First-principles data

compound & symmetry & theory & result & measured \\
\hline
β1-K2ThF6 & - & HSE06 & calculated Eg^dir 8.94 eV; ρ 4.84 g/cc; decomposition energy ΔEd (compound minus competing phases) -15 meV atom⁻¹ & density = 4910 kg/m³, or 4.91 g/cm³ (hexagonal) \\
orthorhombic SnBr2 & #60 & HSE06 & calculated Eg^dir 2.63 eV & SnBr2 (Pnma): band gap = 3.5 eV (single crystal, 300 K, optical absorption) \\
monoclinic LiYO2 & P21/c & PBE & calculated Eg^dir 4.20 eV & - \\
trigonal MgAl2S4 & #164 & r2SCAN & calculated Eg^dir 2.73 eV & MgAl2S4 (Pnma): band gap = 4.33 eV (single crystal, 13 K, optical absorption) \\
LiEuBrCl2 & Pnma & r2SCAN & calculated Eg^dir 2.11 eV & - \\
Gd3GaO6 & Cmc21 & PBE & calculated Eg^dir 3.26 eV & - \\
orthorhombic K2As3 & #69 & HSE06 & calculated Eg^dir 0.84 eV & - \\
InNbO4 & P2/c & HSE06 & calculated Eg^dir 4.94 eV & - \\
LiBaSb & P63/mmc & PBE & calculated Eg^dir 0.92 eV & - \\
trigonal Pb2ZrO6 & #162 & HSE06+D3 & calculated Eg^dir 2.55 eV; ρ 7.89 g/cc; decomposition energy ΔEd (compound minus competing phases) 310 meV atom⁻¹ & - \\
orthorhombic Ca2MnO3 & #70 & r2SCAN+U & calculated Eg^dir 3.62 eV & - \\
TaON & C2/m & HSE06 & calculated Eg^dir 3.66 eV & smallest direct gap = 2.59 eV (powder, optical) \\
orthorhombic RbLuCdF6 & #74 & HSE06 & calculated Eg^dir 6.32 eV & - \\
orthorhombic AsF3 & #33 & HSE06 & calculated Eg^dir 6.87 eV & - \\
orthorhombic MgZrF6 & #74 & HSE06 & calculated Eg^dir 7.10 eV & - \\
SbAsS3 & P21/c & HSE06 & calculated Eg^dir 2.48 eV & - \\